Calculated properties

CdSiBi2 [P3m1] was studied in PET-MAD-S 1.6 (machine-learned potential), where its isotropic shear modulus μ (Hill approximation) equals 7.80 GPa, its E_VRH equals 21.89 GPa, its C11 equals 47.71 GPa, its C12 equals 39.37 GPa, its C13 equals 25.58 GPa and its C33 equals 61.74 GPa.
Experimentally, unstrained CdS (P63mc) has a Young's modulus of 42 GPa, a C11 of 90.7 GPa and a C12 of 53.2 GPa. Experimentally, unstrained CdS (hexagonal, P63mc) has a shear modulus of 15 GPa (293 K, polycrystal average from single-crystal data) and a C13 of 45.67 GPa (single crystal, 298 K). cadmium sulphide [No. 186] (on the lattice of CdSe) was studied in r2SCAN, where its isotropic shear modulus μ (Hill approximation) equals 19.17 GPa, its E_VRH equals 48.03 GPa, its C11 equals 59.72 GPa, its C12 equals 21.64 GPa and its C13 equals 15.96 GPa.
Within PET-OMAD-S (machine-learned potential), BiPbAg2Ca4 [No. 166] is found to have an isotropic shear modulus μ (Hill approximation) of 21.17 GPa, an E_VRH of 53.99 GPa, a C11 of 71.32 GPa, a C12 of 26.92 GPa, a C13 of 23.12 GPa and a C33 of 71.23 GPa.
Si5Ge7 [No. 5] was studied in GFN1-xTB (tight binding), where its isotropic shear modulus μ (Hill approximation) equals 37.89 GPa, its E_VRH equals 94.26 GPa, its VRH Poisson's ratio equals 0.244, its estimated Vickers hardness (empirical correlation) equals 5.721 GPa, its longitudinal sound velocity v_l (polycrystalline) equals 5.165 km/s and its transverse elastic wave velocity in the polycrystal equals 3.006 km/s.
Within MACE-MPA-0+D3(BJ) (machine-learned potential), ZnTeO4 [No. 216] is found to have an isotropic shear modulus μ (Hill approximation) of 5.97 GPa, an E_VRH of 17.25 GPa, a C11 of 58.27 GPa, a C12 of 50.67 GPa, a C44 of 8.07 GPa and a VRH Poisson's ratio of 0.446.
AlAgTi [No. 156] (on the lattice of TiCuAl) was studied in PBE, where its isotropic shear modulus μ (Hill approximation) equals 55.22 GPa, its E_VRH equals 149.3 GPa, its C11 equals 248.6 GPa, its C12 equals 125.0 GPa, its C13 equals 113.4 GPa and its C33 equals 314.1 GPa.
Within PBEsol, CdHgS2 [P-4m2] is found to have an isotropic shear modulus μ (Hill approximation) of 16.60 GPa, an E_VRH of 45.64 GPa, a C11 of 89.66 GPa, a C12 of 38.82 GPa and a C13 of 54.74 GPa.
Within SevenNet-0 (machine-learned potential), ZrHfGe2O8 [No. 82] is found to have an isotropic shear modulus μ (Hill approximation) of 79.63 GPa, an E_VRH of 211.9 GPa, a C11 of 365.5 GPa, a C12 of 164.3 GPa, a C13 of 134.2 GPa and a C33 of 296.4 GPa.
When Sn (Fd-3m) is measured, the C11 is 69 GPa (gray tin, 300 K), the C12 is 29.3 GPa (gray tin, 300 K) and the C44 is 36.2 GPa (gray tin, 300 K). When Sn (I41/amd) is measured, the Poisson's ratio is 0.34 (polycrystal, rolled). When Sn (body-centred tetragonal, I41/amd) is measured, the shear modulus is 19 GPa. When Sn (β, I41/amd) is measured, the Young's modulus is 50 GPa. α-tin was studied in SevenNet-0 (machine-learned potential), where its isotropic shear modulus μ (Hill approximation) equals 11.89 GPa, its E_VRH equals 32.19 GPa, its C11 equals 49.89 GPa, its C12 equals 30.07 GPa, its C44 equals 13.43 GPa and its VRH Poisson's ratio equals 0.354.
Within MACE-MPA-0 (machine-learned potential), Cu4SSeTe2 [No. 156] is found to have an isotropic shear modulus μ (Hill approximation) of 11.88 GPa, an E_VRH of 33.26 GPa, a C11 of 66.83 GPa, a C12 of 48.62 GPa, a C13 of 46.07 GPa and a C33 of 87.83 GPa.
Mn2PCl [P-6m2] was studied in MACE-MPA-0 (machine-learned potential), where its isotropic shear modulus μ (Hill approximation) equals 12.02 GPa and its E_VRH equals 33.23 GPa.
Mo3TaC4 [No. 221] (on the lattice of TaV3C4) was studied in MACE-MPA-0 (machine-learned potential), where its isotropic shear modulus μ (Hill approximation) equals 226.6 GPa, its E_VRH equals 591.5 GPa, its C11 equals 1030 GPa, its C12 equals 244.1 GPa and its C44 equals 154.0 GPa.
1T-zirconium diselenide [No. 164] was studied in LDA, where its isotropic shear modulus μ (Hill approximation) equals 25.51 GPa, its E_VRH equals 61.77 GPa and its VRH Poisson's ratio equals 0.211.
indium(III) nitride [No. 194] was studied in GFN1-xTB (tight binding), where its isotropic shear modulus μ (Hill approximation) equals 26.35 GPa, its E_VRH equals 72.88 GPa, its relative energy vs. the wurtzite polymorph equals 363.5 meV per atom and its VRH Poisson's ratio equals 0.383.
Measurements on CdSe (P63mc) find a shear modulus of 15.3 GPa, a Young's modulus of 50 GPa, a C11 of 74.1 GPa (hexagonal, single crystal, constant electric field), a C12 of 46.1 GPa and a C13 of 39.3 GPa (single crystal, 298 K). cadmoselite (cadmium selenide) was studied in PBE, where its isotropic shear modulus μ (Hill approximation) equals 14.62 GPa, its E_VRH equals 39.58 GPa, its C11 equals 65.84 GPa, its C12 equals 37.84 GPa and its C13 equals 31.22 GPa.
Within PET-OMAD-S (machine-learned potential), TaTi3Si4 [Pm] is found to have an isotropic shear modulus μ (Hill approximation) of 102.0 GPa and an E_VRH of 251.3 GPa.
Within r2SCAN, CsPbI3 [Pm-3m] (on the lattice of CsPbBr3) is found to have an isotropic shear modulus μ (Hill approximation) of 13.29 GPa, an E_VRH of 35.83 GPa, a C11 of 92.67 GPa, a C12 of 12.46 GPa and a C44 of 4.92 GPa.
Within PET-OMat-S (machine-learned potential), Sn2Cu3Ni3 [No. 25] is found to have an isotropic shear modulus μ (Hill approximation) of 43.36 GPa, an E_VRH of 117.7 GPa, a VRH Poisson's ratio of 0.357, a longitudinal sound velocity v_l (polycrystalline) of 4.591 km/s, a transverse elastic wave velocity in the polycrystal of 2.167 km/s and an elastic-constant Debye temperature T_D of 304.3 K.
Within SevenNet-0+D3(BJ) (machine-learned potential), CdMgSe2 [No. 160] is found to have an isotropic shear modulus μ (Hill approximation) of 15.20 GPa, an E_VRH of 41.32 GPa, a C11 of 76.26 GPa, a C12 of 39.81 GPa, a C13 of 34.52 GPa and a C33 of 70.24 GPa.
Ge3C [No. 115] was studied in PET-MAD-S 1.6 (machine-learned potential), where its isotropic shear modulus μ (Hill approximation) equals 61.04 GPa, its E_VRH equals 153.0 GPa, its C11 equals 176.5 GPa, its C12 equals 54.72 GPa, its C13 equals 71.98 GPa and its C33 equals 180.7 GPa.
Within MACE-MPA-0 (machine-learned potential), PbSi7C8 [No. 156] is found to have an isotropic shear modulus μ (Hill approximation) of 131.3 GPa, an E_VRH of 326.7 GPa, a C11 of 393.4 GPa, a C12 of 120.1 GPa, a C13 of 101.7 GPa and a C33 of 485.3 GPa.
Experimentally, Si (Fd-3m) has a shear modulus of 65.97 GPa (298 K). Experimentally, Si (phase not stated) has a Young's modulus of 160 GPa (membrane material). Within PBE, 2H-silicon is found to have an isotropic shear modulus μ (Hill approximation) of 61.13 GPa, an E_VRH of 149.1 GPa, a C11 of 180.7 GPa, a C12 of 49.06 GPa and a C13 of 33.65 GPa.
HgB2TiO6 [R-3] was studied in MACE-MPA-0 (machine-learned potential), where its isotropic shear modulus μ (Hill approximation) equals 29.31 GPa, its E_VRH equals 80.87 GPa, its C11 equals 242.1 GPa, its C12 equals 102.3 GPa, its C13 equals 66.58 GPa and its C33 equals 124.3 GPa.
Cd2TiSiO6 [Fm-3m] was studied in MACE-MPA-0+D3(BJ) (machine-learned potential), where its isotropic shear modulus μ (Hill approximation) equals 98.40 GPa, its E_VRH equals 254.4 GPa, its C11 equals 313.9 GPa, its C12 equals 149.9 GPa, its C44 equals 111.1 GPa and its VRH Poisson's ratio equals 0.293.